DFT results

crystal, symmetry, case, theory, remark, result, experimental value
ordered Ga1.5Al0.5O3, P-1, -, DFT (r2SCAN), -, calculated least direct gap 3.53 eV, "Ga1.5Al0.5O3 (alloy, monoclinic beta, C2/m): band gap 5.15 eV (film, XPS energy loss onset)"
Ba2CaWN4, Fddd, conduction-band electrons, r²SCAN + SOC, -, Seebeck coefficient at 600 K (doping 1e+18 per cm³) -688 μV/K; Seebeck coefficient at 600 K (doping 1e+19 per cm³) -490 μV/K; Seebeck coefficient at 600 K (doping 1e+20 per cm³) -295 μV/K; Seebeck coefficient at 600 K (doping 1e+21 per cm³) -116 μV/K, -
Ca4P2Te, I-42d, -, r²SCAN and r²SCAN+rVV10, signs depend on the cell's orientation, Pockels coefficient (r41) -1.31 pm/V; Pockels coefficient (r63) -1.15 pm/V, -
In2Se3, I4_1md, -, r²SCAN+rVV10, -, energy above hull 46 meV/atom; cohesive energy 3.31 eV/atom; density 4.67 g/cm³, In2Se3 (orthorhombic): density 5.67 g/cm³; In2Se3 (phase not stated): cohesive energy 3.05 eV per atom (heats of formation)
BaSrMgSi2O7, P21, -, DFT (r2SCAN), -, strongest infrared line 981 cm-1; strongest infrared line's intensity 1435 km/mol; total infrared intensity 7012 km/mol; highest polar longitudinal frequency 1064 cm-1, -
SrSO3, P2_1/m, -, DFT (r2SCAN), -, highest phonon frequency 1028 cm-1; highest longitudinal phonon frequency at gamma 1028 cm-1; mean phonon frequency 396 cm-1; Debye temperature of the mean phonon frequency 759 K; widest phonon gap 251 cm-1; zero point energy 73.6 meV/atom, -
ordered Ba0.75Sr0.25F2, I4/mmm, -, DFT (r2SCAN), -, isochoric specific heat at 298 K 0.425 J/(g K), -
monoclinic K2TeCl6, -, conduction-band electrons, r²SCAN + SOC, -, Seebeck coefficient at 900 K (doping 1e+18 per cm³) -719 μV/K; Seebeck coefficient at 900 K (doping 1e+19 per cm³) -520 μV/K; Seebeck coefficient at 900 K (doping 1e+20 per cm³) -323 μV/K; Seebeck coefficient at 900 K (doping 1e+21 per cm³) -126 μV/K, -
β-YSF, -, valence-band holes, r²SCAN + SOC, -, highest power factor over relaxation time (300 K) 8.8 ×10¹⁰ W/(m K² s); highest power factor over relaxation time (600 K) 21 ×10¹⁰ W/(m K² s); highest power factor over relaxation time (900 K) 32 ×10¹⁰ W/(m K² s), -
NbSeCl3, P2/c, holes, r²SCAN + SOC, "The undoped crystal's own electrons and holes change the coefficient by 10 μV/K or more up to 10¹⁹ per cm³ at 900 K, and the second set's often at heavier doping and lower temperature too. Those values hang on the gap, and on giving electrons and holes the same relaxation time. r2SCAN usually makes a gap too narrow. HSE06 gives these bands a gap of 1.81 eV", Seebeck coefficient at 900 K (doping 1e+18 per cm³) 218 μV/K; Seebeck coefficient at 900 K (doping 1e+19 per cm³) 503 μV/K; Seebeck coefficient at 900 K (doping 1e+20 per cm³) 322 μV/K; Seebeck coefficient at 900 K (doping 1e+21 per cm³) 127 μV/K, -
Mg2HgZnSe4, I-42m, -, r²SCAN + SOC, -, undoped carriers of each sign (900 K) 2.3e+15 per cm³, -
SrBi2O4, I4_1, -, DFT (r2SCAN), -, largest longitudinal e 0.90 C/m²; largest longitudinal d 11.7 pC/N; largest shear d 42.1 pC/N; size of hydrostatic d 4.3 pC/N; largest longitudinal g 75.2 mV m/N; largest thickness coupling k2 5.1 %, -
PtP2S6, C2, -, r²SCAN+rVV10 and r²SCAN, -, elastic constant (C11) 116 GPa; elastic constant (C12) 31.1 GPa; elastic constant (C13) 5.7 GPa; elastic constant (C22) 117 GPa; elastic constant (C23) 6.0 GPa; elastic constant (C33) 34.7 GPa, -
CoPt2O6, P-31m, calculated at 600 K, r²SCAN+U, "metallic, and in good metals electrons carry most of the heat; the lattice part leaves out scattering by electrons, so may be too high", lattice thermal conductivity (a) 12 W/(m K); lattice thermal conductivity (b) 12 W/(m K); lattice thermal conductivity (c) 4.5 W/(m K), -
thiogallate-type CdAl2Se4, -, -, r²SCAN+rVV10 and r²SCAN, -, largest longitudinal e 0.25 C/m²; largest longitudinal d 4.2 pC/N; largest shear d 8.3 pC/N; size of hydrostatic d 0.0 pC/N; largest longitudinal g 55.3 mV m/N; largest thickness coupling k2 1.0 %, -
Ag2CdSnS4, Pc, -, HSE06 + SOC, -, undoped Seebeck coefficient (900 K) -676 μV/K, -